Relaxed structures from a DFT study of Pt on Be's site in BeO (P63mc)

They can include metastable forms and reference structures, such as a clean host or a free molecule. Learned potentials proposed many of the starting structures, and made any amorphous part.

A periodic cell (Be111O112Pt, atomic moments summing to 1.8 μB), relaxed in r2SCAN:
224
Lattice="-1.3454 11.6517 -4.3705 -9.4179 6.991 4.3705 9.4179 -2.3303 8.741" pbc="T T T"
O -1.347 8.546 -2.72
O -2.704 10.859 -2.71
O 0.001 10.874 -2.716
O -4.042 13.194 -2.72
Be -1.348 10.1 -2.181
Be -2.715 12.404 -2.122
O 0.063 3.592 -0.654
O -1.384 5.534 -0.534
O -2.702 7.795 -0.532
O 0.001 7.801 -0.533
O -4.044 10.098 -0.529
O -1.348 10.109 -0.528
O 1.348 10.105 -0.533
O -5.384 12.427 -0.534
O -2.716 12.414 -0.485
O -6.714 14.75 -0.537
Pt -0.126 1.634 -0.13
Be -1.355 4.006 -0.001
Be -2.712 6.257 0.007
Be 0.012 6.258 -0.003
Be -4.043 8.553 0.003
Be -1.348 8.56 0.003
Be 1.353 8.56 0.001
Be -5.38 10.879 0.001
Be -2.698 10.868 0.02
Be 0.002 10.871 0.018
Be -6.72 13.207 -0.003
Be -4.044 13.207 0.016
Be -1.346 13.205 0.009
Be -8.057 15.513 0.003
Be -9.385 17.812 0.002
O -4.029 3.882 1.648
O -6.704 8.558 1.626
O -8.034 10.91 1.61
O 2.676 10.879 1.647
O -6.711 13.224 1.644
O -5.376 15.544 1.647
O -1.338 3.899 1.652
O 1.353 3.903 1.663
O -5.381 6.214 1.656
O -2.695 6.225 1.659
O 0.004 6.225 1.653
O 2.702 6.225 1.662
O -1.344 8.549 1.655
O 1.347 8.548 1.655
O 4.038 8.546 1.657
O -4.029 8.551 1.652
O -5.371 10.885 1.651
O -2.69 10.872 1.664
O -0.005 10.871 1.663
O -9.414 13.213 1.655
O -4.035 13.213 1.66
O -1.345 13.206 1.659
O -8.068 15.535 1.655
O -0.001 1.556 1.944
Be 1.368 0.763 2.242
Be -2.683 3.104 2.181
Be 2.688 3.105 2.191
Be -4.032 5.438 2.188
Be 4.034 5.426 2.189
Be -1.344 5.455 2.192
Be 1.351 5.454 2.196
Be -5.364 7.771 2.187
Be -2.687 7.775 2.191
Be 0 7.775 2.188
Be 2.689 7.771 2.193
Be -6.715 10.11 2.175
Be -4.033 10.102 2.191
Be -1.347 10.098 2.195
Be 1.336 10.099 2.191
Be 4.006 10.098 2.184
Be -5.376 12.438 2.189
Be -2.69 12.43 2.188
Be -0.001 12.428 2.189
Be -8.048 12.466 2.188
Be -9.416 14.769 2.188
Be -6.716 14.772 2.187
Be -4.038 14.764 2.188
Be -8.068 17.089 2.187
Be 0.009 3.142 2.251
O -7.807 7.613 3.744
O 6.344 9.804 3.717
O 4.04 0.779 3.839
O -2.683 3.106 3.836
O 2.683 3.097 3.845
O 5.379 3.102 3.838
O -6.697 5.387 3.836
O -4.023 5.434 3.836
O -1.344 5.444 3.842
O 1.341 5.439 3.845
O 4.015 5.401 3.84
O 5.316 7.655 3.837
O -5.322 7.769 3.837
O -2.675 7.772 3.841
O -0.003 7.768 3.84
O 2.668 7.755 3.841
O -6.718 10.112 3.829
O -4.031 10.103 3.84
O -1.351 10.098 3.843
O 1.318 10.097 3.84
O 3.939 10.088 3.834
O -5.37 12.438 3.838
O -2.687 12.429 3.838
O 0.001 12.428 3.839
O -8.008 12.545 3.839
O -6.706 14.797 3.838
O -4.037 14.761 3.832
O 1.366 0.764 3.884
O 0 3.136 3.888
Be 4.034 -0.772 4.369
Be 2.697 1.55 4.39
Be 5.382 1.554 4.371
Be -4.029 3.883 4.368
Be -1.349 3.894 4.389
Be 1.349 3.891 4.392
Be 4.027 3.865 4.375
Be -5.367 6.207 4.367
Be -2.686 6.219 4.372
Be 0 6.217 4.377
Be 2.684 6.204 4.374
Be 5.354 6.157 4.377
Be 6.655 8.422 4.379
Be -6.665 8.543 4.373
Be -4.011 8.549 4.375
Be -1.34 8.547 4.375
Be 1.335 8.543 4.374
Be 4.01 8.517 4.366
Be 5.277 10.826 4.369
Be -5.37 10.883 4.37
Be -2.69 10.877 4.373
Be -0.012 10.875 4.373
Be 2.648 10.875 4.376
Be -8.003 11.001 4.381
Be -4.029 13.204 4.369
Be -1.343 13.201 4.37
Be -6.69 13.259 4.379
Be -2.688 15.52 4.352
Be -5.371 15.552 4.373
O 6.697 -0.769 5.994
O 2.693 1.554 6.035
O 5.38 1.555 6.025
O -1.349 3.892 6.035
O 1.351 3.888 6.037
O 4.034 3.877 6.027
O 6.718 3.893 6.018
O -5.38 6.216 6.02
O -2.687 6.219 6.024
O 0 6.216 6.029
O 2.688 6.21 6.027
O 5.372 6.2 6.029
O -6.726 8.542 6.026
O -4.031 8.546 6.025
O -1.342 8.545 6.026
O 1.342 8.544 6.026
O 4.032 8.54 6.018
O -5.384 10.869 6.021
O -2.692 10.869 6.023
O -0.003 10.873 6.022
O 2.683 10.874 6.025
O -4.039 13.184 6.016
O -1.344 13.192 6.021
O 1.349 13.195 6.019
O -2.697 15.488 5.981
Be 6.73 0.779 6.544
Be -1.346 14.743 6.545
Be 4.035 0.778 6.56
Be 0.001 3.107 6.554
Be 2.693 3.105 6.564
Be 5.38 3.108 6.558
Be 8.061 3.139 6.555
Be -4.034 5.442 6.552
Be -1.344 5.443 6.563
Be 1.344 5.439 6.565
Be 4.032 5.429 6.561
Be 6.722 5.443 6.559
Be -5.376 7.768 6.558
Be -2.689 7.771 6.554
Be 0 7.768 6.56
Be 2.69 7.765 6.551
Be 5.369 7.755 6.562
Be -4.037 10.096 6.557
Be -1.346 10.099 6.555
Be 1.341 10.1 6.556
Be 4.025 10.091 6.559
Be -2.691 12.418 6.556
Be 0.002 12.422 6.557
Be 2.696 12.424 6.556
Be -4.051 14.723 6.558
O 4.036 0.778 8.21
O 6.75 0.767 8.2
O 0.003 3.101 8.197
O 2.694 3.105 8.209
O 5.38 3.11 8.211
O -4.034 5.446 8.201
O -1.342 5.441 8.219
O 1.341 5.442 8.221
O 4.035 5.434 8.208
O -2.691 7.774 8.2
O 0.002 7.769 8.217
O 2.697 7.771 8.195
O -1.344 10.102 8.203
O 1.347 10.105 8.2
O -2.693 12.412 8.207
O 0.004 12.421 8.209
O -1.352 14.742 8.2
Be 2.691 1.553 8.742
Be 5.383 1.555 8.741
Be 1.345 3.873 8.73
Be 4.033 3.883 8.745
Be -2.7 6.225 8.727
Be -0.003 6.22 8.748
Be 2.699 6.222 8.73
Be -1.353 8.555 8.727
Be 1.362 8.557 8.722
Be -2.693 10.869 8.74
Be 0.002 10.874 8.741
Be -1.345 13.189 8.739
O 1.348 3.858 10.367
O -0.007 6.221 10.448
O -1.363 8.572 10.364
Be 2.699 3.089 10.927
Be -1.441 5.363 10.873
Be 1.409 5.401 10.879
Be 0.018 7.894 10.873

A periodic cell (Be111O112Pt, charge -2), relaxed in r2SCAN with forces of up to 0.19 eV/Å left:
224
Lattice="-1.3454 11.6517 -4.3705 -9.4179 6.991 4.3705 9.4179 -2.3303 8.741" pbc="T T T"
O -1.347 8.534 -2.719
O 0.05 10.779 -2.652
O -2.703 10.867 -2.69
O -4.077 13.205 -2.712
Be -1.334 10.1 -2.174
Be -2.767 12.419 -2.098
O -0.032 3.469 -0.679
O -1.391 5.519 -0.532
O -2.701 7.791 -0.532
O 0.003 7.785 -0.528
O -4.05 10.087 -0.528
O -1.352 10.099 -0.512
O 1.369 10.085 -0.508
O -5.396 12.426 -0.53
O -6.711 14.736 -0.532
O -2.762 12.387 -0.433
Be -1.347 3.926 -0.017
Be -2.708 6.245 0.005
Be 0.002 6.221 -0.007
Be -4.043 8.548 0.003
Be 1.356 8.545 0.008
Be -1.345 8.553 0.003
Be -5.381 10.877 -0.002
Be -2.705 10.858 0.032
Be 0.01 10.878 0
Be 2.701 10.871 0.011
Be -6.728 13.197 0.005
Be -4.057 13.202 0.033
Be -8.056 15.514 0.011
Pt 0.352 1.351 0.233
O -6.676 8.584 1.554
O -8.046 10.889 1.609
O -5.364 10.887 1.646
O -1.347 13.203 1.646
O -4.043 3.889 1.653
O -1.364 3.926 1.658
O 1.347 3.903 1.682
O -5.391 6.219 1.654
O -2.705 6.233 1.659
O 0.001 6.224 1.655
O 2.703 6.224 1.661
O -1.34 8.544 1.657
O 1.351 8.543 1.66
O -4.027 8.55 1.652
O 4.043 8.55 1.658
O -2.688 10.862 1.679
O -0.001 10.868 1.663
O 2.683 10.877 1.657
O -9.418 13.199 1.656
O -6.718 13.201 1.654
O -4.045 13.215 1.676
O -8.053 15.5 1.666
O -5.377 15.533 1.652
Be 1.346 0.776 2.111
O -0.162 1.649 2.152
Be -2.685 3.106 2.182
Be 2.694 3.096 2.195
Be -4.044 5.443 2.191
Be 1.354 5.443 2.186
Be 4.041 5.435 2.187
Be -1.357 5.457 2.184
Be -5.385 7.779 2.204
Be -2.692 7.777 2.192
Be 0.004 7.769 2.186
Be 2.701 7.772 2.192
Be -6.72 10.101 2.165
Be -4.036 10.097 2.196
Be -1.342 10.096 2.192
Be 1.343 10.1 2.188
Be 4.035 10.108 2.197
Be -8.067 12.422 2.203
Be -5.381 12.427 2.197
Be -2.687 12.43 2.178
Be -0.004 12.431 2.171
Be -6.717 14.747 2.194
Be -9.415 14.756 2.19
Be -4.041 14.762 2.198
Be -8.046 17.059 2.207
Be -0.03 3.181 2.271
O -7.642 7.519 3.484
O 6.4 9.948 3.691
O -2.683 3.104 3.846
O 5.382 3.104 3.836
O -6.679 5.355 3.848
O -4.017 5.428 3.838
O 4.031 5.421 3.838
O -1.346 5.456 3.842
O 1.353 5.456 3.844
O 5.354 7.709 3.84
O -5.288 7.767 3.848
O -2.662 7.775 3.84
O 0.007 7.772 3.837
O 2.686 7.768 3.838
O -6.702 10.118 3.809
O -4.026 10.103 3.844
O -1.345 10.1 3.843
O 1.322 10.101 3.839
O 3.95 10.103 3.838
O -5.372 12.434 3.844
O -2.689 12.428 3.836
O -0.001 12.43 3.832
O -8.037 12.488 3.846
O -6.709 14.77 3.846
O -4.037 14.759 3.839
O 1.377 0.757 3.879
O 4.063 0.765 3.86
O 2.69 3.11 3.856
O 0.002 3.19 3.937
Be -0.003 1.553 4.313
Be 2.694 1.541 4.368
Be 5.388 1.552 4.376
Be -4.03 3.879 4.369
Be -1.352 3.906 4.4
Be 1.356 3.905 4.398
Be 4.034 3.875 4.37
Be -8.089 6.242 4.382
Be -5.377 6.211 4.368
Be -2.687 6.222 4.37
Be 0.004 6.219 4.369
Be 2.697 6.218 4.367
Be 5.378 6.201 4.369
Be -6.762 8.547 4.382
Be -4.013 8.544 4.381
Be -1.334 8.548 4.371
Be 1.348 8.549 4.367
Be 4.043 8.547 4.359
Be 6.735 8.577 4.364
Be -8.097 10.857 4.366
Be -5.383 10.873 4.369
Be -2.692 10.878 4.37
Be -0.008 10.88 4.369
Be 2.663 10.879 4.372
Be 5.351 10.861 4.354
Be -6.716 13.218 4.378
Be -4.032 13.206 4.373
Be -1.346 13.203 4.362
Be -5.371 15.542 4.38
O 6.698 -0.753 5.978
O 2.695 1.555 6.029
O 5.374 1.563 6.025
O -1.359 3.895 6.04
O 1.359 3.893 6.041
O 4.04 3.883 6.019
O 6.718 3.89 6.017
O -5.36 6.202 6.031
O -2.683 6.217 6.021
O 0.004 6.218 6.018
O 2.697 6.218 6.017
O 5.381 6.206 6.021
O -3.998 8.547 6.032
O -1.331 8.547 6.019
O 1.347 8.548 6.014
O 4.037 8.547 6.015
O -5.375 10.881 6.024
O -2.689 10.873 6.021
O -0.003 10.873 6.019
O 2.672 10.877 6.024
O -4.033 13.199 6.02
O -1.346 13.186 6.011
O 1.345 13.194 6.018
O -2.687 15.508 5.979
O -6.621 8.549 6.089
Be 6.729 0.78 6.548
Be -0.003 3.101 6.534
Be 4.043 5.434 6.548
Be 2.699 7.776 6.54
Be -1.342 14.754 6.533
Be 4.035 0.779 6.558
Be 2.7 3.103 6.552
Be 5.382 3.11 6.559
Be 8.065 3.11 6.565
Be -4.03 5.434 6.554
Be -1.344 5.443 6.56
Be 1.35 5.443 6.555
Be 6.728 5.441 6.556
Be -5.343 7.759 6.575
Be -2.677 7.771 6.553
Be 0.007 7.77 6.553
Be 5.383 7.762 6.554
Be -4.036 10.095 6.555
Be -1.345 10.101 6.553
Be 1.34 10.102 6.556
Be 4.02 10.101 6.553
Be -2.689 12.425 6.555
Be 0.001 12.427 6.558
Be 2.689 12.428 6.559
Be -4.024 14.758 6.57
O 4.028 0.782 8.209
O 6.714 0.788 8.199
O -0.006 3.095 8.174
O 2.701 3.1 8.19
O 5.372 3.116 8.211
O -4.028 5.434 8.203
O -1.344 5.441 8.198
O 1.348 5.441 8.191
O 4.044 5.43 8.186
O -2.686 7.772 8.192
O 0.003 7.774 8.192
O 2.696 7.781 8.173
O -1.347 10.102 8.197
O 1.34 10.101 8.2
O -2.691 12.415 8.204
O 0.003 12.413 8.21
O -1.347 14.725 8.178
Be 2.69 1.556 8.741
Be 5.383 1.556 8.74
Be -1.34 3.878 8.728
Be 1.343 3.86 8.695
Be 4.029 3.886 8.745
Be -2.692 6.222 8.732
Be -0.004 6.221 8.739
Be 2.711 6.231 8.697
Be 1.353 8.548 8.729
Be -1.35 8.55 8.73
Be -2.692 10.874 8.74
Be -0.002 10.871 8.746
Be -1.343 13.206 8.736
O 1.338 3.823 10.294
O -1.376 8.564 10.347
O -0.002 6.219 10.367
Be 1.398 5.409 10.77
Be 2.679 3.104 10.944
Be -1.38 5.424 10.917
Be -0.004 7.809 10.917

A periodic cell (Be111O112Pt, charge -4), relaxed in r2SCAN:
224
Lattice="-1.3454 11.6517 -4.3705 -9.4179 6.991 4.3705 9.4179 -2.3303 8.741" pbc="T T T"
O -1.348 8.544 -2.712
O -2.705 10.848 -2.722
O 0.014 10.84 -2.713
O -4.068 13.21 -2.723
Be -2.517 12.532 -2.591
Be -1.347 10.14 -2.165
O -0.008 3.612 -0.82
O -1.401 5.527 -0.526
O -2.704 7.791 -0.521
O -0.003 7.784 -0.52
O -4.049 10.083 -0.519
O -1.348 10.098 -0.504
O 1.355 10.079 -0.511
O -5.402 12.428 -0.517
O -6.717 14.736 -0.519
O -2.787 12.372 -0.209
Be -1.333 3.862 -0.022
Be -2.704 6.24 0.02
Be -0.004 6.215 0.001
Be 1.348 8.549 0.013
Be -4.042 8.555 0.014
Be -1.348 8.562 0.013
Be -5.362 10.888 0.004
Be 2.673 10.883 0.012
Be -6.722 13.198 0.013
Be -8.061 15.515 0.019
Be -5.37 15.526 0.008
Pt 0.019 1.552 0.069
Be -2.698 10.886 0.064
Be 0.004 10.884 0.063
Be -4.029 13.194 0.062
O -6.682 8.582 1.57
O -8.024 10.9 1.568
O -4.036 3.885 1.664
O -1.364 3.916 1.651
O 1.361 3.915 1.657
O -5.387 6.215 1.667
O -2.704 6.223 1.672
O 0 6.216 1.665
O 2.699 6.225 1.678
O -4.033 8.54 1.663
O -1.343 8.527 1.672
O 1.351 8.535 1.672
O 4.036 8.555 1.668
O -2.69 10.815 1.739
O -0.004 10.816 1.738
O -5.362 10.89 1.655
O 2.674 10.881 1.665
O -9.425 13.202 1.658
O -6.734 13.212 1.663
O -4.087 13.236 1.735
O -8.076 15.519 1.674
O -5.404 15.546 1.664
Be 1.172 0.873 1.796
Be -0.003 2.909 1.778
O -1.347 13.195 1.818
Be -2.654 3.089 2.204
Be 2.649 3.084 2.209
Be -4.037 5.434 2.203
Be -1.34 5.418 2.202
Be 1.335 5.417 2.204
Be 4.028 5.427 2.199
Be -5.387 7.773 2.221
Be -2.693 7.766 2.202
Be 0.001 7.757 2.195
Be 2.697 7.768 2.204
Be -6.716 10.106 2.153
Be -4.035 10.09 2.216
Be -1.347 10.081 2.232
Be 1.34 10.092 2.218
Be 4.031 10.114 2.209
Be -8.073 12.427 2.212
Be -5.389 12.438 2.217
Be -2.684 12.433 2.152
Be -0.013 12.432 2.157
Be -9.425 14.764 2.2
Be -6.734 14.761 2.204
Be -4.062 14.768 2.223
Be -8.09 17.104 2.204
O -0.007 1.56 2.595
O -7.632 7.506 3.54
O 6.304 9.86 3.564
O 5.378 3.108 3.845
O -6.682 5.344 3.849
O -4.026 5.428 3.849
O 4.025 5.413 3.85
O 5.337 7.683 3.841
O -5.284 7.765 3.847
O -6.71 10.117 3.792
O 3.942 10.106 3.845
O -8.028 12.517 3.849
O 4.055 0.775 3.855
O -2.691 3.106 3.862
O 2.687 3.1 3.866
O -1.355 5.459 3.855
O 1.355 5.457 3.858
O -2.67 7.776 3.853
O 0.005 7.768 3.85
O 2.685 7.766 3.85
O -4.043 10.099 3.866
O -1.35 10.09 3.883
O 1.331 10.092 3.867
O -5.388 12.428 3.867
O -2.712 12.418 3.873
O 0.016 12.418 3.874
O -6.715 14.776 3.857
O -4.058 14.761 3.863
Be -0.004 1.55 4.143
O 1.435 0.717 4.154
O -0.002 3.212 4.172
Be 6.745 8.571 4.346
Be -1.349 13.201 4.333
Be -2.687 15.52 4.34
Be 2.678 1.536 4.432
Be 5.371 1.555 4.373
Be -1.335 3.883 4.429
Be 1.331 3.881 4.431
Be 4.015 3.868 4.381
Be -5.392 6.218 4.367
Be -2.691 6.216 4.373
Be 0 6.199 4.375
Be 2.69 6.212 4.375
Be 5.37 6.195 4.382
Be -8.105 6.251 4.354
Be -4.028 8.544 4.389
Be -1.338 8.541 4.384
Be 1.349 8.544 4.379
Be -6.815 8.561 4.365
Be 4.048 8.552 4.365
Be -8.096 10.84 4.352
Be -5.4 10.868 4.383
Be -2.704 10.88 4.382
Be -0.005 10.88 4.382
Be 2.674 10.876 4.395
Be -6.721 13.223 4.396
Be -4.04 13.199 4.383
Be 1.345 13.202 4.387
Be -5.382 15.55 4.391
O -2.69 15.487 5.95
O 5.373 1.57 6.022
O 4.051 3.893 6.034
O 6.72 3.895 6.023
O -5.389 6.215 6.031
O -2.705 6.227 6.026
O 0 6.215 6.029
O 2.702 6.227 6.026
O 5.381 6.209 6.033
O -6.696 8.545 6.033
O -1.343 8.545 6.029
O 1.347 8.546 6.025
O -4.033 8.55 6.037
O 4.043 8.552 6.021
O -5.39 10.871 6.037
O -2.7 10.868 6.038
O -0.004 10.87 6.036
O 2.681 10.876 6.042
O -4.045 13.192 6.035
O -1.349 13.18 6.014
O 1.349 13.191 6.037
O 2.733 1.579 6.104
O -1.406 3.915 6.099
O 1.4 3.914 6.099
Be 6.72 0.787 6.525
Be -0.004 3.089 6.501
Be -2.704 7.775 6.549
Be 2.711 7.78 6.543
Be -1.347 14.746 6.516
Be 4.037 0.785 6.586
Be 2.709 3.113 6.593
Be 5.382 3.115 6.568
Be 8.064 3.107 6.579
Be -4.057 5.443 6.555
Be -1.361 5.442 6.569
Be 1.358 5.441 6.57
Be 4.047 5.439 6.559
Be 6.727 5.45 6.567
Be -5.41 7.769 6.571
Be 0.002 7.766 6.551
Be 5.399 7.789 6.569
Be -4.053 10.095 6.564
Be -1.351 10.104 6.555
Be 1.346 10.106 6.561
Be 4.063 10.105 6.572
Be -2.694 12.427 6.557
Be -0.003 12.428 6.56
Be 2.699 12.426 6.572
Be -4.031 14.756 6.576
O 4.038 0.778 8.236
O 6.704 0.796 8.163
O -0.004 3.115 8.198
O 2.706 3.107 8.231
O 5.372 3.117 8.221
O -4.046 5.441 8.202
O 4.041 5.431 8.201
O -1.355 5.455 8.204
O 1.351 5.455 8.204
O -2.7 7.782 8.178
O 0.001 7.781 8.186
O 2.704 7.781 8.174
O -1.352 10.108 8.195
O 1.337 10.109 8.2
O -2.693 12.416 8.212
O -0.003 12.413 8.217
O -1.348 14.726 8.16
Be 6.752 -0.772 8.717
Be 1.336 3.867 8.709
Be -2.712 6.232 8.713
Be -0.002 6.222 8.727
Be 2.71 6.233 8.712
Be -1.363 8.556 8.707
Be 1.367 8.556 8.707
Be -2.697 10.877 8.748
Be -1.347 13.212 8.743
Be 5.39 1.553 8.752
Be 4.031 3.886 8.764
Be -0.006 10.873 8.75
O 1.338 3.828 10.314
O -0.002 6.22 10.341
O -2.738 6.251 10.317
O -1.395 8.571 10.307
Be -1.405 5.406 10.836
Be 1.405 5.402 10.825
Be 0 7.838 10.831
Be 2.681 3.103 10.956

A periodic cell (Be111O112Pt, charge -3, atomic moments summing to 0.8 μB), relaxed in r2SCAN with forces of up to 0.10 eV/Å left:
224
Lattice="-1.3454 11.6517 -4.3705 -9.4179 6.991 4.3705 9.4179 -2.3303 8.741" pbc="T T T"
O -1.349 8.533 -2.715
O 0.029 10.806 -2.676
O -2.705 10.856 -2.689
O -4.062 13.205 -2.707
Be -1.337 10.106 -2.169
Be -2.728 12.413 -2.121
O -0.039 3.534 -0.718
O -1.399 5.522 -0.525
O -2.705 7.787 -0.53
O 0.001 7.781 -0.528
O -4.059 10.073 -0.527
O -1.352 10.093 -0.511
O 1.367 10.074 -0.514
O -5.408 12.42 -0.528
O -6.708 14.72 -0.528
O -2.812 12.352 -0.424
Be -1.351 3.912 -0.007
Be -2.71 6.242 0.011
Be 0.003 6.216 -0.005
Be -4.049 8.543 0.011
Be 1.356 8.542 0.004
Be -1.346 8.551 0.005
Be -5.38 10.874 -0.001
Be -2.712 10.851 0.038
Be 0.015 10.879 0.016
Be -6.731 13.191 0.009
Be -4.059 13.193 0.038
Be -8.055 15.508 0.013
Be -5.377 15.528 0
Pt 0.196 1.445 0.076
O -6.684 8.587 1.564
O -8.043 10.891 1.598
O -5.365 10.886 1.645
O -4.041 3.884 1.657
O -1.356 3.91 1.665
O 1.355 3.91 1.685
O -5.39 6.213 1.654
O -2.704 6.229 1.663
O 0.001 6.221 1.659
O 2.706 6.227 1.666
O -4.029 8.547 1.652
O -1.34 8.54 1.659
O 1.353 8.542 1.66
O 4.044 8.554 1.659
O -0.001 10.849 1.684
O -2.691 10.852 1.685
O 2.683 10.879 1.656
O -9.422 13.196 1.658
O -6.724 13.2 1.658
O -4.055 13.216 1.682
O -1.355 13.204 1.673
O -8.06 15.502 1.671
O -5.384 15.533 1.655
Be 1.278 0.812 1.922
Be -0.018 12.438 2.145
Be -2.68 3.103 2.191
Be -0.005 3.142 2.244
Be 2.687 3.096 2.203
Be -4.046 5.441 2.198
Be -1.353 5.447 2.19
Be 1.355 5.444 2.192
Be 4.041 5.434 2.188
Be -5.393 7.771 2.237
Be -2.695 7.776 2.197
Be 0.005 7.767 2.185
Be 2.702 7.774 2.193
Be -6.721 10.1 2.164
Be -4.037 10.092 2.2
Be -1.344 10.094 2.197
Be 1.342 10.101 2.193
Be 4.036 10.112 2.2
Be -8.071 12.419 2.213
Be -5.382 12.427 2.201
Be -2.675 12.437 2.162
Be -6.723 14.749 2.197
Be -9.416 14.756 2.191
Be -4.042 14.762 2.195
Be -8.062 17.077 2.195
O -0.061 1.584 2.379
O -7.525 7.45 3.514
O 6.352 9.922 3.656
O -2.683 3.1 3.85
O 5.385 3.105 3.84
O -6.653 5.316 3.848
O -4.009 5.418 3.84
O 4.033 5.422 3.84
O -1.351 5.467 3.844
O 1.363 5.47 3.85
O 5.348 7.704 3.841
O -5.234 7.751 3.844
O -2.649 7.781 3.843
O 0.011 7.776 3.838
O 2.691 7.774 3.839
O -6.7 10.132 3.801
O -4.024 10.109 3.847
O -1.345 10.101 3.849
O 1.327 10.102 3.844
O 3.945 10.109 3.842
O -5.369 12.434 3.847
O -2.691 12.427 3.84
O 0 12.428 3.834
O -8.034 12.499 3.85
O -6.704 14.769 3.849
O -4.04 14.758 3.838
O 4.067 0.771 3.854
O 2.694 3.11 3.859
O 0.005 3.247 3.946
O 1.424 0.727 3.978
Be 0.016 1.541 4.087
Be 4.036 -0.776 4.374
Be 2.691 1.533 4.386
Be 5.385 1.55 4.373
Be -1.348 3.91 4.401
Be 1.356 3.91 4.403
Be 4.032 3.876 4.371
Be -5.39 6.218 4.357
Be -2.693 6.226 4.367
Be 0.004 6.219 4.366
Be 2.701 6.225 4.368
Be 5.381 6.203 4.371
Be -8.163 6.308 4.393
Be -4.013 8.544 4.38
Be -1.331 8.55 4.372
Be -6.904 8.594 4.408
Be 1.351 8.551 4.366
Be 4.05 8.551 4.361
Be 6.761 8.592 4.372
Be -8.103 10.822 4.376
Be -5.385 10.868 4.371
Be -2.693 10.881 4.37
Be -0.006 10.885 4.365
Be 2.664 10.88 4.379
Be 5.363 10.869 4.362
Be -6.715 13.215 4.381
Be -4.03 13.204 4.373
Be -1.344 13.204 4.351
Be 1.339 13.206 4.373
Be -5.371 15.544 4.379
O 6.693 -0.749 5.967
O 5.377 1.564 6.025
O -1.365 3.899 6.043
O 1.366 3.898 6.046
O 4.042 3.884 6.02
O 6.719 3.888 6.021
O -5.371 6.205 6.031
O -2.691 6.222 6.02
O 0.003 6.219 6.016
O 2.7 6.22 6.017
O 5.379 6.203 6.024
O -1.333 8.55 6.02
O 1.348 8.55 6.013
O 4.037 8.547 6.019
O -4.008 8.551 6.035
O -5.374 10.879 6.029
O -2.69 10.875 6.024
O -0.004 10.874 6.019
O 2.676 10.874 6.029
O -4.033 13.198 6.022
O -1.346 13.183 6.007
O 1.346 13.191 6.018
O -2.689 15.505 5.968
O 2.711 1.562 6.052
O -6.656 8.553 6.07
Be 6.728 0.78 6.542
Be -0.002 3.083 6.519
Be -4.041 5.438 6.549
Be -2.686 7.774 6.55
Be 0.006 7.772 6.548
Be 2.699 7.775 6.54
Be -1.344 14.751 6.529
Be 4.034 0.782 6.566
Be 2.699 3.103 6.561
Be 5.38 3.11 6.562
Be 8.065 3.105 6.572
Be -1.35 5.441 6.554
Be 1.351 5.44 6.556
Be 4.042 5.431 6.552
Be 6.726 5.44 6.559
Be -5.37 7.762 6.562
Be 5.383 7.76 6.558
Be -4.036 10.095 6.556
Be -1.345 10.104 6.552
Be 1.339 10.105 6.555
Be 4.029 10.101 6.559
Be -2.687 12.428 6.556
Be 0.003 12.43 6.557
Be 2.687 12.427 6.566
Be -4.022 14.759 6.575
O 4.03 0.782 8.217
O 6.707 0.791 8.193
O -0.007 3.1 8.175
O 2.696 3.103 8.199
O 5.368 3.116 8.213
O -4.034 5.436 8.2
O -1.348 5.442 8.189
O 1.348 5.443 8.186
O 4.037 5.428 8.191
O -2.687 7.773 8.186
O 0.001 7.776 8.182
O 2.695 7.778 8.172
O -1.349 10.1 8.196
O 1.336 10.098 8.198
O -2.69 12.412 8.207
O 0 12.404 8.21
O -1.355 14.715 8.169
Be 5.381 1.557 8.745
Be -1.339 3.876 8.72
Be 1.337 3.866 8.706
Be -2.698 6.222 8.722
Be -0.002 6.219 8.727
Be 2.704 6.227 8.711
Be -1.353 8.548 8.723
Be 1.354 8.547 8.723
Be -2.691 10.874 8.744
Be -0.004 10.869 8.747
Be -1.339 13.206 8.737
Be 4.023 3.885 8.755
O 1.328 3.825 10.303
O -0.01 6.223 10.335
O -1.383 8.565 10.335
Be 1.397 5.407 10.839
Be -1.38 5.421 10.892
Be -0.002 7.811 10.893
Be 2.677 3.11 10.971
